Simulation summary

* Sr4Ag3Sn (#25), +3% biaxial strain in the (001) plane: CHGNet 0.3.0 (machine-learned potential) volume 34.3 Å³/atom
* NiPt3Si8 (#221): GGA-PBEsol density of states within about 0.4 eV of the Fermi level 0.327 states/eV per atom
* GaAl5P4As2 (#8), +2% biaxial strain in the (001) plane: DFT-LDA hole mass (harmonic mean over directions) 0.335 m_e, energy relative to the unstrained cell 7.644 meV/atom, mean in-plane stress, positive in tension 2.888 GPa
* CeIrSn3 (#107): DFT-LDA (remark: doubtful: it includes the strain energy of another functional's geometry) formation energy -0.44 eV/atom
* Si13C (Imm2), at 20 GPa: r2SCAN meta-GGA calculated band gap 0.00 eV
* ZrTiSSe3 (Pm), +0.5% uniaxial strain along [001]: OFR2 density of states within about 0.2 eV of the Fermi level 0.076 states/eV per atom
* C8H5ClN4 (P-1): PET-OMat-S+D3(BJ) (machine-learned potential) volume 11.2 Å³/atom [experiment: volume 11.48 Å³/atom (187 K, diffraction)]
* Y6AsP4Bi (#12), +1.6% uniaxial strain along [001]: mBEEF density of states within about 0.4 eV of the Fermi level 0.094 states/eV per atom
* Ta2Sn3Te10 (#164), +3% biaxial strain in the (0001) plane, other dimensions held: DFT-LDA density of states within about 0.4 eV of the Fermi level 0.609 states/eV per atom
* MoIr3 (#194), -1.5% biaxial strain in the (0001) plane, other dimensions held: GGA-PBEsol energy relative to the unstrained cell 18.95 meV/atom, mean in-plane stress, positive in tension -14.64 GPa
* MgRh5P (#123), on the lattice of MgPt5P: LAK density of states within about 0.2 eV of the Fermi level 0.875 states/eV per atom
* SnCl2F (#139), on the lattice of PbCl2F: HSE06 hybrid DFT calculated band gap 2.67 eV